Calculated properties

When SiB2O5 [R32] is calculated with HSE06, on the structure from r2SCAN+rVV10, the HSE06 electronic dielectric constant is 2.02.

We ran HSE06, on the structure from r2SCAN on NaLaTiO4 [P4/nmm] and found that its HSE06 electronic dielectric constant is 3.93.

When indium antimonide (InSb) is calculated with HSE06, on the structure from r2SCAN+rVV10, the HSE06 electronic dielectric constant is 14.08. Experiment gives it an electronic permittivity of 15.68 (300 K, THz-TDS and far-FTIR reflectivity).

When bismuth scandate (BiScO3) [R3c] is calculated with HSE06, on the structure from r2SCAN, the HSE06 electronic dielectric constant is 5.09.

When sodium peroxide (Na2O2) [Immm] is calculated with HSE06, on the structure from r2SCAN+rVV10, the HSE06 electronic dielectric constant is 2.19.

When sodium orthoborate (Na3BO3) [Cmc2_1] is calculated with HSE06, on the structure from r2SCAN, the HSE06 electronic dielectric constant is 2.28.

We ran HSE06, on the structure from r2SCAN+rVV10 on zirconium nitride bromide (ZrNBr) [I-4m2] and found that its HSE06 electronic dielectric constant is 4.93.

When Rb3LuGe3O9 [P1] is calculated with HSE06, on the structure from r2SCAN, the HSE06 electronic dielectric constant is 2.73.

We ran HSE06, on the structure from r2SCAN+rVV10 on Na2SO4 [P-3m1] and found that its HSE06 electronic dielectric constant is 2.22.

When Al2TeSe4 [I4/m] is calculated with HSE06, on the structure from r2SCAN+rVV10, the HSE06 electronic dielectric constant is 7.90.

When trisodium phosphate (Na3PO4) [Pnma] is calculated with HSE06, on the structure from r2SCAN+rVV10, the HSE06 electronic dielectric constant is 2.11.

We ran HSE06, on the structure from r2SCAN on Ca2HfZrN4 [R-3m] and found that its HSE06 electronic dielectric constant is 7.30.

We ran HSE06, on the structure from r2SCAN on zinc blende beryllium selenide [F-43m] and found that its HSE06 electronic dielectric constant is 5.57. Experiment gives it an electronic permittivity of 6.1.

We ran HSE06, on the structure from r2SCAN on K2Mg(SeO3)2 [R-3m] and found that its HSE06 electronic dielectric constant is 2.78.

We ran HSE06, on the structure from r2SCAN on KScSe2 [R-3m] and found that its HSE06 electronic dielectric constant is 5.42.

When HfO(ClO2)2 [C222] is calculated with HSE06, on the structure from r2SCAN, the HSE06 electronic dielectric constant is 2.84.

We ran HSE06, on the structure from r2SCAN on CsBiPtO3 [C2/m] and found that its HSE06 electronic dielectric constant is 3.68.

We ran HSE06, on the structure from r2SCAN+rVV10 on Na2PtC2 [P-3m1] and found that its HSE06 electronic dielectric constant is 7.23.

We ran HSE06, on the structure from r2SCAN on K2Hf(BO3)2 [P2_1/m] and found that its HSE06 electronic dielectric constant is 2.70.

When Cs3Cd2I2Br5 [I4/mmm] is calculated with HSE06, on the structure from r2SCAN+rVV10, the HSE06 electronic dielectric constant is 3.48.

We ran HSE06, on the structure from r2SCAN+rVV10 on NaInTe2 [I4/mcm] and found that its HSE06 electronic dielectric constant is 8.00.

When NaAg3Sc4S8 [P-3m1] is calculated with HSE06, on the structure from r2SCAN+rVV10, the HSE06 electronic dielectric constant is 7.12.

We ran HSE06, on the structure from r2SCAN on LiBi(CO3)2 [Pmn2_1] and found that its HSE06 electronic dielectric constant is 3.44.

When aluminum phosphate (AlPO4) [C222_1] is calculated with HSE06, on the structure from r2SCAN+rVV10, the HSE06 electronic dielectric constant is 2.20. Experiment gives AlPO4 (P3221) an electronic permittivity of 2.32 (in the basal plane, optical value quoted from Weber's handbook).

We ran HSE06, on the structure from r2SCAN+rVV10 on potassium hexafluoroarsenate (KAsF6) [F-43m] and found that its HSE06 electronic dielectric constant is 1.77.

We ran HSE06, on the structure from r2SCAN on α-barium pentafluoroaluminate and found that its HSE06 electronic dielectric constant is 2.16.